Computed values

WC gives wüstite (FeO) an average volume per atom of 10 Å³ per atom. Experimentally, FeO (Fm-3m) has a volume of 10.12 Å³/atom (298 K, diffraction).